Crystal	Symmetry	System	Theory	Result	experiment
tetragonal TaPd2 intermetallic	I4/mmm	-	DFT-r2SCAN	atomic volume 16 Å³ per atom	TaPd2 (Immm): volume 15.36 Å³/atom (diffraction)
Zr6AlGe	Fm-3m	-	DFT-r2SCAN	average vacancy-set energy 1.61 eV	-
trigonal mercury beryllium sulfide (Hg20BeS21)	P3	-	HSEsol	ΔEf -0.3 eV atom⁻¹	-
Ni2N	P4/mmm	-	DFT-r2SCAN	ΔEf 0.1 eV atom⁻¹	-
rhombohedral scandium niobium carbide (ScNbC2)	R-3m	(10-14) slab	r2SCAN+rVV10	work function Φ 4.3 eV	-
cubic iron platinum phosphide (FePtP6)	Pn-3	-	DFT-HSE06	computed band gap Eg 0.5 eV	-
NiCuAs2	P-3m1	(01-11) surface, no spin	DFT-r2SCAN	work function Φ 4.9 eV	-
hexagonal tantalum niobium nitride (Ta3NbN4)	P-62m	-	DFT-r2SCAN	B0 324 GPa	-